Calculated properties

## Sr₂Li₂CoO₂Se₂ in I4/mmm
GGA-PBEsol results
enthalpy of formation: -1.70 eV atom⁻¹

## huntite-type YAl₃B₄O₁₂, pressurized to 16 GPa
HSE06+BSE results
E_b^exc of the direct-exciton ground state: 1.408 eV
lowest dipole-allowed exciton energy: 6.539 eV
RI at 589 nm (incl. excitons): 1.822
measured: YAl3B4O12 (R32) at ambient pressure: refractive index = 1.6869 (at 1064 nm, along c)

## IrSbP in P2₁/c, under biaxial strain of +0.8% in the (001) plane
HSE results
lattice parameter along the a axis: 6.251 Å
b: 6.211 Å
c: 6.217 Å
volumetric mass density: 10.30 g/cm^3
mean nearest-neighbour distance: 2.420 Å
shortest bond length from Ir to its first coordination sphere: 2.355 Å

## Co₂WSi₃ in P-4m2
PET-OMat-S (machine-learned potential) results
elastic stiffness constant C44: 82.98 GPa
ν_H: 0.315
aggregate compressional wave velocity V_P: 6.304 km/s
shear sound speed (polycrystalline): 3.275 km/s
Debye temperature Θ_D from the average sound velocity: 456.4 K

## cubic rubidium lead trichloride
SG4 results
ΔE relative to R-3c: 26.66 meV atom⁻¹

## ordered Cr₂Al₀.₅Ga₀.₅ in P4/nmm
DFT-LDA results
D(E) averaged from about 0.4 eV below to about 0.4 eV above E_F: 0.795 states/eV per atom

## manganese ditelluride in Fd-3m
rev-vdW-DF2 results
average volume per atom: 25.6 Å3/atom
measured: MnTe2 (Pa-3): volume = 27.89 Å³/atom (diffraction)

## Cd₃Se₂S in Pm
DD-r2SCANH results
theoretical minimum direct band gap: 1.806 eV

## Cs4Ag2PAs in Amm2
PET-MAD-S 1.6 (machine-learned potential) results
lowest ω_opt(Γ) (< 0 if imaginary): 42.93 1/cm

## Ti₈CoZn₃ in P4/mmm, +1.5% [110]/[001] shear strain
r²SCAN results
total magnetic moment per atom: 0.03 μB/atom

## SrMnAl₆ in P4/mmm
SCAN+rVV10 results
total magnetic moment per atom: 0.37 μB/atom

## Ce₄CuPt₃In₂ in Amm2
r²SCAN results
D(E) averaged from about 0.2 eV below to about 0.2 eV above E_F: 1.754 states/eV per atom

## KBiSeTe in R3m
LAK results
average volume per atom: 35.2 Å3/atom

## ordered Mn₂FeIn₀.₅Ga₀.₅ in Pmmm
vdW-DF-cx results
D(E) averaged from about 0.2 eV below to about 0.2 eV above E_F: 0.969 states/eV per atom
spin polarisation in the vicinity of the Fermi level: 2.46 %
largest atomic spin magnetic moment: 2.483 μB

## Fe₃NiSi₄ in R3, pressurized to 7.5 GPa
LAK results
total magnetic moment per atom: 0.27 μB/atom

## C24H56BiI9N4 in P-1, +1.5% uniaxial strain along [010]
HLE16 results
hole eff. mass (directional harmonic avg.): 4.452 m0

## WCo₂Zn in P4/mmm
RPA@r2SCAN results
remark: doubtful: it includes the strain energy of another functional's geometry
enthalpy of formation: 0.06 eV atom⁻¹

## CrPd₄Au₃ in I4/mmm, antiferromagnetic order between adjacent (101) planes
GGA-PBEsol results
average volume per atom: 15.3 Å3/atom

## CuAsN₂ in I-42d
vdW-DF2 results
lowest ω_opt(Γ) (< 0 if imaginary): 95.42 1/cm

## In₃NbO₇ in C222₁
GGA-PBEsol results
hole eff. mass (directional harmonic avg.): 1.499 m0

## Ti₂NbB₄ in Immm
PET-MAD-S 1.6 (machine-learned potential) results
enthalpy of formation: -0.95 eV atom⁻¹

## simple cubic elemental silicon, under biaxial strain of +2.25% in the (001) plane
DFT-LDA results
D(E) averaged from about 0.2 eV below to about 0.2 eV above E_F: 0.440 states/eV per atom
average Fermi velocity: 12.93 10⁵ m/s

## W₃Co₂Al₃ in P-62m, fixed Ti₃Co₂Al₃ cell
r²SCAN results
mean nearest-neighbour distance: 2.560 Å
W-site bond length averaged over the 12 nearest neighbours: 2.729 Å

## molybdenum in Im-3m, [001] axis strained by +2.4%, remaining dimensions unchanged
SG4 results
D(E) averaged from about 0.2 eV below to about 0.2 eV above E_F: 0.620 states/eV per atom
average Fermi velocity: 7.813 10⁵ m/s
uniaxial stress σ (positive in tension): 11.24 GPa

## BaAgZn2 in R-3m
HSE results
enthalpy of formation: -0.19 eV atom⁻¹

## Sc₃AlO in Pm-3m, under biaxial strain of +1.5% in the (111) plane
GGA-PBEsol results
D(E) averaged from about 0.2 eV below to about 0.2 eV above E_F: 0.664 states/eV per atom
energy difference ΔE with respect to the unstrained lattice: 4.969 meV atom⁻¹
average in-plane normal stress (+ tensile, − compressive): 3.281 GPa

## MgV₂O₄ in Cmcm
r²SCAN results
remark: not the ground state; doubtful
enthalpy of formation: -2.66 eV atom⁻¹

## carbon dioxide-III, pressurized to 6 GPa
HSE06+D3 results
remark: doubtful: two programs disagree under rVV10
theoretical energy band gap: 8.40 eV

## MnNi₅Ga₄ in P4/mmm, pressurized to 5 GPa
r²SCAN results
dilatation ΔV/V: -2.738 %

## PbTe in P63/mmc, +2% uniaxial strain along [0001]
PBEsol0 results
theoretical energy band gap: 1.00 eV
measured: unstrained PbTe (face-centred cubic): band gap = 0.29 eV

## RbCeS₂ in R-3m, +2.25% [11-20]/[0001] shear strain
r²SCAN results
largest atomic spin magnetic moment: 0.990 μB
energy difference ΔE with respect to the unstrained lattice: 1.084 meV atom⁻¹
shearing stress (τ): 0.525 GPa

## In3S4 in Fd-3m, -2% biaxial strain in the (001) plane
r²SCAN results
average volume per atom: 23.8 Å3/atom
measured: unstrained In3S4 (Fd-3m): volume = 22.02 Å³/atom (diffraction)